First-principles data

hexagonal IrSi$_{2}$ [P$\bar{6}$2m]
functional: SG4
electronic density of states near the Fermi level (within about 0.2 eV): 0.530 states/eV per atom

SrLa2Te2F4 [I4/mmm]
functional: r²SCAN+D3(BJ)
reciprocal of the direction-averaged inverse hole effective mass: 0.461 m_e

rhombohedral ordered In$_{0.6}$Al$_{0.4}$P$_{0.8}$Sb$_{0.2}$ [R3m], in the unit cell of In$_{3}$Al$_{2}$As$_{4}$Sb
functional: PET-MAD-S 1.6 (machine-learned potential)
remark: without LO-TO splitting
highest phonon wavenumber at q = 0 (without LO–TO splitting): 412 cm⁻¹

cubic Rh$_{7}$Ga [Fm$\bar{3}$m], in the unit cell of Co$_{7}$Ga
functional: DFT (LDA)
remark: doubtful
electronic density of states near the Fermi level (within about 0.2 eV): 0.817 states/eV per atom

B2 MgTl [Pm-3m]
functional: DFT (LDA)
electronic density of states near the Fermi level (within about 0.2 eV): 0.360 states/eV per atom
average band velocity magnitude at E$_{F}$: 14.00 10⁵ m/s

trigonal Al$_{3}$PAsSb [P3m1]
functional: DFT-r2SCAN
softest optical mode frequency at q = 0 (negative if unstable): 60.27 cm⁻¹
lattice thermal conductivity (κ$_{xx}$ + κ$_{yy}$ + κ$_{zz}$)/3 at 300 K: 35.15 W/mK
lattice thermal conductivity κ$_{⊥}$ (normal to c) at 300 K: 40.80 W/mK
κ$_{L}$,c(300 K): 23.84 W/mK
lattice thermal conductivity (κ$_{xx}$ + κ$_{yy}$ + κ$_{zz}$)/3 at 300 K with one isotope per element: 35.58 W/mK

rhombohedral RbCoF$_{6}$ [R$\bar{3}$m]
functional: DFT-PBEsol
remark: doubtful: two programs disagree under PBEsol
highest spin moment of any atom: 1.320 μ_B

trigonal AgCu$_{3}$Al$_{2}$ [P3m1]
functional: r²SCAN-L
electronic density of states near the Fermi level (within about 0.2 eV): 0.308 states/eV per atom

orthorhombic ZnBiI [Cmcm], uniaxial strain ε = +1.6% along [001]
functional: MACE-MPA-0+D3(BJ) (machine-learned potential)
strain energy: 0.639 meV per atom
uniaxial stress (tension positive): 0.374 GPa

tetragonal IrGe$_{2}$ [I4/mcm]
functional: WC
remark: doubtful: it includes the strain energy of another functional's geometry
relative total energy (Fm$\bar{3}$m phase taken as zero): 48.03 meV per atom

rhombohedral Ga$_{3}$B$_{4}$As$_{7}$ [R3m]
functional: DFT-r2SCAN
softest optical mode frequency at q = 0 (negative if unstable): 45.89 cm⁻¹
lattice thermal conductivity (κ$_{xx}$ + κ$_{yy}$ + κ$_{zz}$)/3 at 300 K: 38.44 W/mK
lattice thermal conductivity κ$_{⊥}$ (normal to c) at 300 K: 46.64 W/mK
κ$_{L}$,c(300 K): 22.05 W/mK
lattice thermal conductivity (κ$_{xx}$ + κ$_{yy}$ + κ$_{zz}$)/3 at 300 K with one isotope per element: 39.65 W/mK

Sc2InGaN4 [Pm]
functional: RPA@r²SCAN
formation enthalpy: -1.00 eV atom⁻¹

monoclinic Na$_{2}$CN$_{2}$ [C2/m]
functional: DFT-r2SCAN
average volume per atom: 12.7 Å^3/atom

tetragonal GeSi$_{5}$ [I$\bar{4}$m2], under an applied pressure of 1 GPa
functional: DFT-r2SCAN
change in cell volume: -1.041 %

tetragonal Hf$_{4}$SiP [I422]
functional: DFT-PBEsol
in-plane ρ$_{0}$ × λ (⊥ c): 45.38 10⁻¹⁶ Ω m²
bulk resistivity × MFP, c direction: 9.990 10⁻¹⁶ Ω m²
isotropic Poisson ratio (VRH): 0.210
longitudinal sound speed in the polycrystalline material: 5.005 km s⁻¹
shear sound speed (polycrystalline): 3.032 km s⁻¹
elastic-constant Debye temperature T$_{D}$: 383.2 K

rhombohedral Ca$_{2}$IrB [R3m]
functional: DFT-PBEsol
electronic density of states near the Fermi level (within about 0.2 eV): 0.580 states/eV per atom
Hill shear modulus: 19.16 GPa
polycrystalline Young's modulus (Hill): 51.59 GPa
elastic modulus C$_{11}$: 125.3 GPa
elastic modulus C$_{12}$: 61.31 GPa
elastic modulus C$_{13}$: 18.95 GPa

tetragonal Ta$_{3}$Nb$_{2}$Zn [P4/mmm]
functional: DFT-PBEsol
ρ(300 K): 24.4 micro-ohm cm

monoclinic Li$_{2}$LuBiTe$_{4}$ [P2/m]
functional: DFT-HSE06
softest optical mode frequency at q = 0 (negative if unstable): 32.35 cm⁻¹

akimotoite (MgSiO$_{3}$) [R$\bar{3}$], [11$\bar{2}$0], [0001] shear strain component = +2.25%
functional: rigid-ion Morse (force field)
softest optical mode frequency at q = 0 (negative if unstable): 192.5 cm⁻¹

trigonal CaZn$_{2}$As$_{2}$ [P$\bar{3}$m1], -3% (0001) biaxial strain, out-of-plane dimension fixed
functional: PBE0
calculated electronic band gap: 1.99 eV

rhombohedral Ga$_{7}$N$_{3}$SbAs$_{3}$ [R3]
functional: DFT-HSE06
formation enthalpy: -0.20 eV atom⁻¹

orthorhombic Ca$_{5}$MgGe$_{2}$O$_{2}$ [Imm2]
functional: MACE-MPA-0 (machine-learned potential)
formation enthalpy: -1.54 eV atom⁻¹

tetragonal Co$_{4}$Rh [I4/m]
functional: PET-OMat-S (machine-learned potential)
ω$_{max}$(Γ) of the simulation cell: 231.8 cm⁻¹

hexagonal W$_{2}$Ru$_{3}$Pt$_{3}$ [P$\bar{6}$m2]
functional: PET-OMat-S (machine-learned potential)
average volume per atom: 14.8 Å^3/atom

Zr4C2SbTe [P-6m2]
functional: rVV10
formation enthalpy: -0.82 eV atom⁻¹

Ba2LuAsO6 [Fm-3m]
functional: DFT-PBEsol
formation enthalpy: -2.69 eV atom⁻¹

BaSrCd2F8 [Cm]
functional: r²SCAN+D3(BJ)
CBM effective mass: 0.60 m_e

orthorhombic WO$_{2}$Cl$_{2}$ [Pmc2$_{1}$], -3% (100) biaxial strain, out-of-plane dimension fixed
functional: M08-SO
calculated min. direct gap: 5.355 eV
experiment: unstrained WO2Cl2 (Cc): band gap 2.8 eV (UV-vis diffuse reflectance)

tetragonal TiIrGa$_{5}$ [P4/mmm]
functional: BEEF-vdW
electronic density of states near the Fermi level (within about 0.2 eV): 0.495 states/eV per atom

rhombohedral Mg$_{6}$ZnO$_{7}$ [R$\bar{3}$m], under an applied pressure of 8 GPa
functional: DFT-PBEsol
calculated electronic band gap: 3.78 eV

trigonal RaMgPH [P3m1]
functional: DFT-HSE06
remark: without LO-TO splitting
highest phonon wavenumber at q = 0 (without LO–TO splitting): 1020 cm⁻¹

AgInSTe [Cc]
functional: DFT-r2SCAN
average volume per atom: 29.0 Å^3/atom